Computed values

compound & symmetry & case & method & result & experiment \\
\hline
PtGeO4 & P2/m & temperature: 300 & r²SCAN & lattice thermal conductivity along the c axis at room temperature (BTE, r2SCAN) 25.87 W/m·K & - \\
BiGeTe3 & Cmc21 & temperature: 300 & r²SCAN+rVV10 & lattice thermal conductivity along the c axis at room temperature (BTE, r2SCAN) 0.80 W/m·K & - \\
TmYO2Cl2 & P3m1 & temperature: 300 & r²SCAN+D4 & lattice thermal conductivity along the c axis at room temperature (BTE, r2SCAN) 0.79 W/m·K & - \\
antifluorite Na2O & - & temperature: 300 & r²SCAN & lattice thermal conductivity along the c axis at room temperature (BTE, r2SCAN) 9.94 W/m·K & - \\
MgSc2S4 thiospinel & - & temperature: 300 & r²SCAN & lattice thermal conductivity along the c axis at room temperature (BTE, r2SCAN) 10.31 W/m·K & - \\
MgCdCl4 & R-3m & temperature: 300 & r²SCAN+rVV10 & lattice thermal conductivity along the c axis at room temperature (BTE, r2SCAN) 0.63 W/m·K & - \\
Pt2TiO6 & Pbcn & temperature: 300, grain: 50 & r²SCAN & lattice thermal conductivity along the c axis at room temperature (BTE, r2SCAN) 29.96 W/m·K; fraction of bulk lattice thermal conductivity retained at a grain size of 50 nm at room temperature (r2SCAN) 33 % & - \\
NaGeB3 & Pnnm & temperature: 300 & r²SCAN & lattice thermal conductivity along the c axis at room temperature (BTE, r2SCAN) 3.03 W/m·K & - \\
Ag2PdO3 & R32 & temperature: 300 & r²SCAN & lattice thermal conductivity along the c axis at room temperature (BTE, r2SCAN) 2.00 W/m·K & - \\
InGa2Se4 & Cc & temperature: 300 & r²SCAN+rVV10 & lattice thermal conductivity along the c axis at room temperature (BTE, r2SCAN) 0.39 W/m·K & - \\
Ac2O3 & Cmcm & temperature: 300 & r²SCAN & lattice thermal conductivity along the c axis at room temperature (BTE, r2SCAN) 2.45 W/m·K & - \\
pyrite-type MgSe2 & Pa-3 & temperature: 300 & r²SCAN & lattice thermal conductivity along the c axis at room temperature (BTE, r2SCAN) 6.36 W/m·K & - \\
Ca2CrRe2O12 & C2/c & temperature: 300 & r²SCAN & lattice thermal conductivity along the c axis at room temperature (BTE, r2SCAN) 1.15 W/m·K & - \\
layered α-LiAlO2 & - & temperature: 300 & r²SCAN & lattice thermal conductivity along the c axis at room temperature (BTE, r2SCAN) 10.91 W/m·K & LiAlO2 (P41212): thermal conductivity = 13.5 W/(m K) (300 K, experimental value quoted from Ortiz et al.) \\
SrThAsP & R3m & temperature: 300, grain: 50 & r²SCAN+rVV10 & lattice thermal conductivity along the c axis at room temperature (BTE, r2SCAN) 5.53 W/m·K; lattice thermal conductivity relative to bulk for a grain size of 50 nm at room temperature (dispersion-corrected r2SCAN) 50 % & - \\
CsDySb2Te5 & Pnma & temperature: 300 & r²SCAN+rVV10 & lattice thermal conductivity along the c axis at room temperature (BTE, r2SCAN) 0.33 W/m·K & - \\
beta-GaAlO3 & - & temperature: 300, grain: 20 & r²SCAN & lattice thermal conductivity along the c axis at room temperature (BTE, r2SCAN) 22.83 W/m·K & - \\
ZnGa2GeN4 & I-42m & temperature: 300 & r²SCAN & lattice thermal conductivity along the c axis at room temperature (BTE, r2SCAN) 91.89 W/m·K & - \\
Tl2GeTe3 & P21/c & temperature: 300 & r²SCAN+rVV10 & lattice thermal conductivity along the c axis at room temperature (BTE, r2SCAN) 0.28 W/m·K & Tl2GeTe3 (Tl2SnTe3 type, Pnma): thermal conductivity = 0.29 W/(m K) (298 K, lattice part) \\
4H-SiC & P63mc & temperature: 300 & r²SCAN & lattice thermal conductivity along the c axis at room temperature (BTE, r2SCAN) 334.70 W/m·K & thermal conductivity = 345 W/(m K) (4H, single crystal, along c, 300 K, semi-insulating) \\
Li3Be3As2P & P4/nmm & temperature: 300 & r²SCAN & lattice thermal conductivity along the c axis at room temperature (BTE, r2SCAN) 2.13 W/m·K & - \\
Ge3N4 & P-43m & temperature: 300 & r²SCAN & lattice thermal conductivity along the c axis at room temperature (BTE, r2SCAN) 103.34 W/m·K & - \\
Cu2SiS3 & Imm2 & temperature: 300 & r²SCAN & lattice thermal conductivity along the c axis at room temperature (BTE, r2SCAN) 6.12 W/m·K & Cu2SiS3 (high-temperature allotrope, Cmc21): thermal conductivity = 2.3 W/(m K) (polycrystal, 298 K) \\
zircon-type ScAsO4 & I41/amd & temperature: 300 & r²SCAN & lattice thermal conductivity along the c axis at room temperature (BTE, r2SCAN) 11.91 W/m·K & - \\
NaScS2 & R-3m & temperature: 300, grain: 20 & r²SCAN+rVV10 & lattice thermal conductivity along the c axis at room temperature (BTE, r2SCAN) 3.81 W/m·K & - \\
LaFe3IrSb12 & R-3 & temperature: 300 & r²SCAN & lattice thermal conductivity along the c axis at room temperature (BTE, r2SCAN) 3.37 W/m·K & - \\
Hf2ZrN4 & R-3m & temperature: 300 & r²SCAN & lattice thermal conductivity along the c axis at room temperature (BTE, r2SCAN) 5.46 W/m·K & - \\
Ga2Al4O9 & P-3c1 & temperature: 300 & r²SCAN & lattice thermal conductivity along the c axis at room temperature (BTE, r2SCAN) 17.69 W/m·K & - \\
Tb2Pd2O7 & Fd-3m & temperature: 300 & r²SCAN & lattice thermal conductivity along the c axis at room temperature (BTE, r2SCAN) 11.56 W/m·K & - \\
LaAlTeO6 & P312 & temperature: 300 & r²SCAN & lattice thermal conductivity along the c axis at room temperature (BTE, r2SCAN) 7.24 W/m·K & - \\
SrZnO2 & Pnma & temperature: 300 & r²SCAN & lattice thermal conductivity along the c axis at room temperature (BTE, r2SCAN) 3.91 W/m·K & - \\
CdZnAs4 & F222 & temperature: 300 & r²SCAN+rVV10 & lattice thermal conductivity along the c axis at room temperature (BTE, r2SCAN) 4.90 W/m·K & - \\